Calculated properties

Calculations on paranatrolite (Na2Al2Si3O10·3H2O) with r2SCAN meta-GGA yield a calculated smallest direct gap of 5.30 eV.

Calculations on Ag8TeCl6 (R-3) with r2SCAN meta-GGA yield a calculated smallest direct gap of 1.06 eV and a calculated E_g^SOC of 0.80 eV.

Calculations on the barium zinc oxide BaZn2O3 (Immm) with HSE06 hybrid DFT yield a calculated smallest direct gap of 3.71 eV and a calculated E_g^SOC of 3.16 eV.

Calculations on CsTlI2 (P4/mmm) with HSE06 hybrid DFT yield a calculated smallest direct gap of 3.84 eV, a calculated E_g^SOC of 2.93 eV and a calculated direct band gap with SOC of 3.31 eV.

With HSE06 hybrid DFT, we obtain for calcium metaphosphate (C2/c) a calculated smallest direct gap of 7.60 eV and a calculated E_g^SOC of 7.59 eV.

With HSE06 hybrid DFT, we obtain for the rubidium mercury scandium fluoride RbHgScF6 (P312) a calculated smallest direct gap of 5.41 eV, a calculated E_g^SOC of 5.26 eV and a calculated direct band gap with SOC of 5.28 eV.

With HSE06 hybrid DFT, we obtain for TlCoGaO4 (Imma) a calculated smallest direct gap of 1.38 eV and a calculated E_g^SOC of 1.38 eV.

With r²SCAN+rVV10, we obtain for the rubidium strontium zinc selenide Rb2SrZn2Se4 (C2/m) a calculated smallest direct gap of 2.18 eV.

Calculations on the barium titanium oxide Ba3Ti2O7 (Fmm2) with GW (G0W0 from r²SCAN) yield a calculated smallest direct gap of 4.40 eV, a Z_VBM of 0.74, a Z(CBM) of 0.75, a calculated E_g^SOC of 4.18 eV and a calculated direct band gap with SOC of 4.36 eV.

Calculations on Tl2BeSiTe4 (I-42m) with r²SCAN+rVV10 yield a calculated smallest direct gap of 0.68 eV and a calculated E_g^SOC of 0.42 eV.

With r²SCAN+rVV10, we obtain for HoInSe2 (R-3m) (remark: 4f levels left out) a calculated smallest direct gap of 1.87 eV.

Calculations on the manganese aluminum telluride MnAl2Te4 (I-42m) with GW (G0W0 from r²SCAN) yield a calculated smallest direct gap of 2.62 eV, a calculated E_g^SOC of 2.21 eV, a Z_VBM of 0.76 and a Z(CBM) of 0.74.

Calculations on Rb2MnCl4F2 (I4/mmm) with HSE06 hybrid DFT yield a calculated smallest direct gap of 2.19 eV.

Experimentally, TaO2 (P42/mnm) has a band gap of 0.3 eV (film, spectroscopic ellipsometry). Calculations on TaO2 (I41/a) with GW (G0W0 from r²SCAN) yield a calculated smallest direct gap of 1.15 eV, a Z_VBM of 0.70, a Z(CBM) of 0.73, a calculated E_g^SOC of 0.87 eV and a calculated direct band gap with SOC of 1.10 eV.

With HSE06 hybrid DFT, we obtain for the calcium bismuth manganese oxide CaBi2MnO6 (R3) a calculated smallest direct gap of 2.92 eV and a calculated E_g^SOC of 2.74 eV.

With HSE06 hybrid DFT, we obtain for the magnesium zinc arsenide Mg2ZnAs2 (Ibam) a calculated smallest direct gap of 0.39 eV, a calculated E_g^SOC of 0.30 eV and a calculated direct band gap with SOC of 0.36 eV.

Calculations on the scandium niobium cobalt antimonide ScNbCo2Sb2 (Pmn21) with HSE06 hybrid DFT yield a calculated smallest direct gap of 1.27 eV, a calculated E_g^SOC of 1.19 eV and a calculated direct band gap with SOC of 1.27 eV.

With HSE06 hybrid DFT, we obtain for Zn(IO3)2·2H2O (P-1) a calculated smallest direct gap of 5.13 eV, a calculated E_g^SOC of 4.73 eV and a calculated direct band gap with SOC of 5.09 eV.

With HSE06 hybrid DFT, we obtain for mercury(II) tungstate (C2/c) a calculated smallest direct gap of 4.08 eV, a calculated E_g^SOC of 3.70 eV and a calculated direct band gap with SOC of 4.02 eV.

With HSE06 hybrid DFT, we obtain for sodium nickel carbonophosphate (P21/m) a calculated smallest direct gap of 5.63 eV.

Calculations on V5W3O20 (P-1) with r²SCAN+U yield a calculated smallest direct gap of 0.68 eV and a calculated E_g^SOC of 0.68 eV.

With HSE06 hybrid DFT, we obtain for Cs2Mn3Se4 (Ibam) a calculated smallest direct gap of 3.36 eV.

With r²SCAN+rVV10, we obtain for ordered Rb0.5Li0.5SmS2 (Cmcm) (remark: 4f levels left out) a calculated smallest direct gap of 2.15 eV.

Measurements on NaGe3P3 (Pmc21) find an optical gap of 2.06 eV (at an unstated temperature, by diffuse reflectance). Calculations on NaGe3P3 (Pmc21) with HSE06 hybrid DFT yield a calculated smallest direct gap of 2.07 eV and a calculated E_g^SOC of 1.80 eV.

Calculations on TlHIF7 (P-1) with HSE06 hybrid DFT yield a calculated smallest direct gap of 5.81 eV, a calculated E_g^SOC of 5.42 eV and a calculated direct band gap with SOC of 5.45 eV.

As measured, GeS (Pnma) has a smallest direct gap of 1.7 eV (single crystal, 20 K, photoreflectance) and a band gap of 1.59 eV (single crystal, room-temperature absorption). Calculations on germanium monosulfide (P21/m) with HSE06 hybrid DFT yield a calculated smallest direct gap of 0.82 eV and a calculated E_g^SOC of 0.46 eV.

With GW (G0W0 from r²SCAN), we obtain for the barium tungsten oxide Ba3W2O9 (R-3m) a calculated smallest direct gap of 4.52 eV, a Z_VBM of 0.75, a Z(CBM) of 0.80, a calculated E_g^SOC of 4.44 eV and a calculated direct band gap with SOC of 4.44 eV.

Calculations on cobalt(II) pyrophosphate (P-1) with HSE06 hybrid DFT yield a calculated smallest direct gap of 4.95 eV.

Calculations on the magnesium titanium nitride MgTiN2 (Pnma) with HSE06 hybrid DFT yield a calculated smallest direct gap of 1.65 eV and a calculated E_g^SOC of 1.65 eV.

Calculations on C11H17ClPd (P-1) with HSE06 hybrid DFT yield a calculated smallest direct gap of 4.28 eV and a calculated E_g^SOC of 4.22 eV.

With HSE06 hybrid DFT, we obtain for the francium calcium hydride Fr4Ca3H10 (I4/mmm) a calculated smallest direct gap of 3.76 eV, a calculated E_g^SOC of 3.70 eV and a calculated direct band gap with SOC of 3.70 eV.

Calculations on the potassium cerium scandium selenide K3CeSc3Se8 (R-3m) with r²SCAN+rVV10 yield a calculated smallest direct gap of 1.02 eV.